[GGA-PBEsol] tetragonal Cu2Ge2Th (I4/mmm, No. 139), (100) face, film 4.1 angstroms in thickness: mean nearest-neighbor separation = 2.501 angstrom, film thickness (nucleus to nucleus) = 2.330 angstrom, minimum distance between any two atoms = 2.362 angstrom
[GGA-PBE] orthorhombic AlIn2P2Sb (Imm2, No. 44), (010) face, film 8.6 angstroms in thickness: ionization potential = 4.6 eV
[PBE+D3(BJ)] monoclinic BiSb3SeTe5 (Cm, No. 8): enthalpy of formation = -0.2 eV/atom
[GGA-PBEsol] Ni2Cu2N (P4/mmm): lattice constant a = 3.770 angstrom, lattice parameter c = 3.641 angstrom
[GGA-PBEsol] hexagonal iron monotelluride, (11-20) face, film 4.0 angstroms in thickness: mean nearest-neighbor separation = 2.510 angstrom, film thickness (nucleus to nucleus) = 2.728 angstrom, minimum distance between any two atoms = 2.485 angstrom
[PBE+D3] ZnTe (zinc telluride), (10-10) thin film, roughly 11 Å in thickness, outermost Te sites occupied by S: ionization potential = 5.5 eV
[PBE+D3(BJ)] monoclinic ordered GaTe0.5Se0.5 (Cm, No. 8), atomically thin sheet, thickness 1 layer: calculated band gap = 1.5 eV [lab value: GaTe0.5Se0.5 (alloy, monoclinic, C2/m): band gap 1.8 eV (nanostructure, photoluminescence)]
[GGA-PBE] MnFe2 (P-3m1), (0001) surface, 9.5 Å film (remark: doubtful): total magnetic moment per atom = 1.3 Bohr magnetons per atom
[PET-OMat-S (machine-learned potential)] CaMgScGe2 (Cmmm): K_0 = 60 GPa
[PBE0@PBE] monoclinic HfO4Sn (P21/c, No. 14), (001) face, film 5.3 angstroms in thickness: electron affinity χ = 3.5 eV
[GGA-PBE] monoclinic ordered In0.8Al0.2As (Cm, No. 8), neutral v_As defect (site 3 of 5), supercell of 30 atoms (remark: doubtful): total spin moment per cell = 0.233 μ_B, maximum local spin moment = 0.022 μ_B
[optB88-vdW] orthorhombic Fe2NiPt (Pmmm, No. 47), (110) face, film 8.5 angstroms in thickness: density of states within about 0.2 eV of the Fermi energy = 0.851 states/eV per atom, spin polarisation of the electronic states near the Fermi level = -59.82 %, maximum local spin moment = 2.932 μ_B